Simulation summary

In4GaAs5 (Imm2), (010) surface, 10.8 Å film
functional: r2SCAN
conduction band minimum below the vacuum level: 4.15 eV

ordered Sn0.5Ge0.5N (Ima2), (010) surface plane, t_film = 3.9 Å
functional: RPBE
conduction band minimum below the vacuum level: 3.69 eV

Au2AgSn3 (P-6m2)
functional: MACE-MPA-0 (machine-learned potential)
elastic stiffness c44: 16.54 GPa
highest zone-center phonon frequency of the computed cell: 150.5 cm⁻¹
ν_VRH: 0.407
polycrystalline longitudinal sound velocity: 2.838 km/s
transverse acoustic velocity v_T in polycrystalline form: 1.123 km/s
Debye characteristic temperature from elastic data: 131.5 K

LuYIr6BC3 (P-6m2)
functional: SCAN
density of states N(E) averaged over approximately E_F ± 0.4 eV: 0.322 states/eV per atom

Ta2O5 (Pmmn), (010) surface, 19.5 Å film
functional: PBE
ionization potential: 5.51 eV

tiemannite (HgSe)
functional: SevenNet-l3i5 (machine-learned potential)
polycrystalline longitudinal sound velocity: 2.824 km/s
transverse acoustic velocity v_T in polycrystalline form: 1.291 km/s
Debye characteristic temperature from elastic data: 138.1 K
observed: Debye temperature 151 K

rock-salt ScN (Fm-3m), neutral N vacancy, 32-atom cell
functional: PBEsol
average nearest-neighbor outward relaxation at the defect site: 0.073 Å
maximum displacement of a host atom from its unrelaxed position: 0.073 Å

TiVP2Te6 (C2), atomically thin sheet, 1-layer
functional: rVV10
magnetic moment: 0.31 Bohr magnetons per atom

Fe4CoPt2Ni (Cm)
functional: PBEsol
a-axis length: 8.093 Å
lattice constant b: 3.695 Å
c-axis length: 7.288 Å
lattice parameter β (conventional cell): 116.7 deg

HfSnSe2Te2 (Pm), neutral Sn antisite on the Te site (Sn(Te)) (next to 2 Hf and 1 Sn), 24-atom supercell, referenced to the pure elements
functional: SevenNet-0 (machine-learned potential)
remark: doubtful: it includes the strain energy of another functional's geometry
ΔE_f: 0.75 eV

Ga3AlN4 (P-43m), Si substituting for Al, 1 in 4
functional: PBEsol
substitution energy: 1.81 eV

Hf3VSe8, As-for-Se substitution (As(Se)) (next to 3 Hf) in a sheet, 12.5% As doping
functional: PBEsol
a-axis length: 7.168 Å
thickness d from the bottommost to the topmost atom: 3.318 Å
mean dopant-site bond length (CN = 3): 2.651 Å

ordered Zr0.5Ti0.5O2 (I-4m2), Bi-for-Ti substitution (Bi(Ti)), doped at 1 in 5, biaxially strained by -1% in the (001) plane
functional: LDA
cell spin magnetic moment: 0.999 μ_B
largest atomic spin magnetic moment: 0.240 μ_B

orthorhombic tridymite (SiO2) (C222_1), (110) surface plane, t_film = 13.2 Å
functional: PBE+D3(BJ)
remark: doubtful: it includes the strain energy of another functional's geometry
surface energy: 1.85 J/m^2
observed: SiO2 (amorphous): mean surface energy 0.27 J/m² (surface enthalpy)

AgCrTe2 (P-3m1), (11-20) surface, 6.3 Å film
functional: HSE06
largest atomic spin magnetic moment: 3.702 μ_B

BiSbS3, atomically thin sheet
functional: PBE+D3(BJ)
conduction band minimum below the vacuum level: 5.16 eV

Pd2Au3CuSbSi3 (Pm)
functional: LAK
remark: doubtful: it includes the strain energy of another functional's geometry
E_form: 0.12 eV atom⁻¹

cubic perovskite BaZrO3
functional: PBEsol
theoretical E_g: 3.04 eV
observed: band gap 4.74 eV (cubic perovskite, UV-visible transmittance)

TiAl3 (C2/m)
functional: PBEsol
a-axis length: 9.531 Å
lattice constant b: 2.850 Å
c-axis length: 9.615 Å

MoP (P-6m2), (11-20) surface plane, t_film = 6.5 Å
functional: PW91
WF: 4.61 eV

ordered Hf0.5Zr0.5O2, (010) slab, ca. 10 Å thick, in the ordered crystal's own setting, outermost O sites occupied by S
functional: LDA
theoretical direct gap E_g,dir: 2.313 eV

Ba2HfZrO6 (P4/mmm)
functional: r2SCAN
volume per atom: 14.7 A^3/atom

MnP-type PtSi, (001) surface plane, t_film = 9.0 Å
functional: PBE
density of states N(E) averaged over approximately E_F ± 0.2 eV: 0.395 states/eV per atom

ThPdSn (F-43m), (110) surface plane, t_film = 14.2 Å
functional: rev-vdW-DF2
remark: doubtful: it includes the strain energy of another functional's geometry
surface energy: 1.52 J/m^2

Cd2AsPSe6, neutral Cd vacancy (site 2 of 2) in a sheet, 30-atom cell
functional: WC
remark: doubtful
WF: 5.90 eV

MgSiN2 (R3m), O-for-N substitution (O(N)) (3-fold site), site fraction 1/14
functional: HSE06@PBE
theoretical largest eigenvalue gap in the neighborhood of the Fermi level: 1.052 eV
theoretical energy separation between the highest filled and lowest empty states: 1.052 eV
cell spin magnetic moment: 0.999 μ_B
largest atomic spin magnetic moment: 0.196 μ_B
observed: undoped MgSiN2 (Pna21): band gap 5.6 eV (X-ray emission and absorption)

As3SbSe3Te3, atomically thin sheet
functional: HSE06
theoretical E_g: 1.06 eV

YTi2Ga4 (I4/mmm)
functional: r2SCAN
a-axis length: 6.711 Å
c-axis length: 5.462 Å
observed: a = 6.712, c = 5.484 Å (diffraction)

TiWO5 (Pmn2_1), (100) surface plane, t_film = 9.5 Å
functional: PBE
conduction band minimum below the vacuum level: 5.34 eV

HfSn2S6, sheet
functional: LAK
ionization potential: 7.15 eV

CuGaSSe (Cc), (010) surface plane, t_film = 3.8 Å
functional: PBEsol
average distance from each atom to its closest neighbor: 2.255 Å
slab thickness between the outermost nuclei: 2.551 Å
min. internuclear distance: 2.195 Å

ordered Cs0.5Na0.5F (R-3m)
functional: PET-MAD-S 1.6+D3(BJ) (machine-learned potential)
E_form: -2.85 eV atom⁻¹